| Formula | Symmetry | System | Theory | Remark | Result | expt. |
|---|---|---|---|---|---|---|
| Bi2Sc2AlN5 | R3m | - | HSE06 | - | volume per atom 12.7 A^3/atom | - |
| monoclinic NaO2F2 | C2/m | - | HSE06 | - | lowest optical phonon frequency at Γ (imaginary shown as negative) -56.72 cm^-1 | - |
| orthorhombic SnTi2O | Cmmm | - | PBEsol | without LO-TO splitting | highest optical phonon frequency at Γ 535 cm^-1 | - |
| tetragonal Mg2V2Zr | I4/mmm | - | PET-OMAD-S (machine-learned potential) | not the ground state | lowest optical phonon frequency at Γ (imaginary shown as negative) 73.49 cm^-1 | - |
| orthorhombic Mo3Al | Immm | - | PBEsol | - | Poisson's ratio (Hill) 0.302; vL (polycrystal) 6.518 km/s; isotropic aggregate VS 3.469 km/s; elastic Debye temperature θD 466.8 K | - |
| CsBaGaCl6 | P312 | - | r2SCAN | doubtful | reciprocal of the direction-averaged inverse hole effective mass 7.614 m₀ | - |
| tetragonal MoNb6Pd | I4/mmm | - | HSE06 | - | volume per atom 17.1 A^3/atom | - |
| Si5GeSn4 | R3m | at 4 GPa | r2SCAN | - | volumetric change -5.248 % | - |
| tetragonal Pd2Al | I4/mmm | - | PBEsol | - | volume per atom 14.1 A^3/atom | - |
| rutile-type RuO2 | - | -0.75% biaxial strain in the (001) plane | HSE06 | - | calculated band-gap energy 0.00 eV | unstrained RuO2 (P42/mnm): band gap 0 eV (a metal, no gap) |
| trigonal Ga2AlN2P | P3m1 | - | PET-MAD-S 1.6 (machine-learned potential) | - | formation energy -0.65 eV per atom | - |
| MgGeSe2 | R-3m | - | WC | - | volume per atom 21.3 A^3/atom | - |
| monoclinic GdNbO4 | P2/c | - | CHGNet 0.3.0 (machine-learned potential) | - | volume per atom 13.0 A^3/atom | - |
| Fr2MgTe2 | Ibam | - | PBEsol | without LO-TO splitting | highest optical phonon frequency at Γ 271 cm^-1 | - |
| monoclinic Gd3CsNa2S6 | C2/m | - | r2SCAN | - | lowest optical phonon frequency at Γ (imaginary shown as negative) 62.33 cm^-1 | - |
| tetragonal CdCN2 | I-42d | on the lattice of ZnCN2 | PBEsol | without LO-TO splitting | highest optical phonon frequency at Γ 2092 cm^-1 | - |
| L12 Fe3Pt | Pm-3m | +2.4% biaxial strain in the (110) plane | MEAM (force field) | - | lowest optical phonon frequency at Γ (imaginary shown as negative) 132.4 cm^-1 | - |
| tetragonal MgRuGa | I4mm | - | r2SCAN | - | volume per atom 15.2 A^3/atom | - |
| argutite (GeO2) | - | -0.75% biaxial strain in the (110) plane | r2SCAN | - | calculated band-gap energy 2.71 eV | unstrained GeO2 (rutile, P42/mnm): band gap 4.68 eV |
| tetragonal NaIF | I4/mmm | - | PBEsol | without LO-TO splitting | highest optical phonon frequency at Γ 338 cm^-1 | - |
| Mg2Sn4S5Se | Pmm2 | - | LDA | - | calculated band-gap energy 0.00 eV | - |
| cubic Ti6Ga2C | Fm-3m | - | HSE06 | doubtful | volume per atom 15.1 A^3/atom | - |
| WVSiGe3 | Amm2 | - | LAK | - | electronic density of states near the Fermi level (within about 0.2 eV) 0.340 states/eV per atom | - |
| Li6AsO5I | F-43m | - | DD-r2SCANH | - | calculated band-gap energy 7.06 eV | - |